DFT results

* VI2 [P-3m1, #164]: PBE+D3(BJ) bulk modulus K 23 GPa; vs observed: bulk modulus = 27.4 GPa
* Cd4SeTe3 [P3m1, #156], biaxial ε∥ = +2%, (0001) plane: PET-OMAD-S (machine-learned potential) strain energy 5.715 meV atom⁻¹, avg. in-plane stress (+ = tension) 1.349 GPa
* Sn3S2Se [Immm, #71]: GGA-PBEsol distance from S to its farthest first-shell neighbor 2.909 angstrom
* TiWO5 [I4mm, #107]: vdW-DF-cx E_f -2.5 eV/atom
* H4FeNiO4 [P2/m, #10]: rVV10 highest spin magnetic moment among all atomic sites 3.445 μ_B
* Li2MnF6 [P4_2/mnm, #136]: GGA-PBE lattice parameter a 4.657 angstrom, c 8.926 angstrom, crystal density 3.136 g/cm^3, average nearest-neighbor distance 1.881 angstrom
* ScAs [Fm-3m, #225], lattice fixed to that of ScSb: DFT-LDA bulk modulus K 37 GPa
* Zn2SSe [R-3m, #166]: GGA-PBEsol average volume per atom 17 Å3/atom
* In2GaAlSe6 [P-6m2, #187]: GGA-PBEsol (remark: doubtful) elastic tensor component C44 29.49 GPa, isotropic Poisson ratio (VRH) 0.364, longitudinal sound velocity vl (polycrystalline) 4.073 km/s, S-wave velocity of the polycrystalline material 1.883 km/s, Debye temperature derived from elastic moduli 217.9 K
* Ge8SSe3Te4 [Pm, #6], uniaxial [010] strain of +2.4%: rev-vdW-DF2 average volume per atom 26 Å3/atom
* Na2MnFeF6 [C2/m, #12]: GGA-PBEsol (remark: not the ground state) highest spin magnetic moment among all atomic sites 4.606 μ_B
* PbZrBr6 [P312]: SevenNet-l3i5+D3(BJ) (machine-learned potential) E_f -1.4 eV/atom
* MoCrB2 [I4_1md, #109]: GGA-PBE average volume per atom 9 Å3/atom
* HgMg3S4 [P3m1, #156]: GGA-PBE Debye temperature derived from elastic moduli 264.6 K
* RbTlBi2O4 [C2], +2% uniaxial strain along [100], other dimensions held: MACE-MPA-0 (machine-learned potential) strain energy 1.499 meV atom⁻¹, σ (uniaxial, tension positive) 0.605 GPa
* NiSi [Pmmn, #59], biaxial ε∥ = -2.4%, (100) plane: GGA-PBEsol (remark: without LO-TO splitting) highest phonon wavenumber at q = 0 (without LO–TO splitting) 450 cm-1; vs observed: NiSi (Pnma): highest zone-centre phonon = 398 cm⁻¹ (film, Raman scattering at room temperature)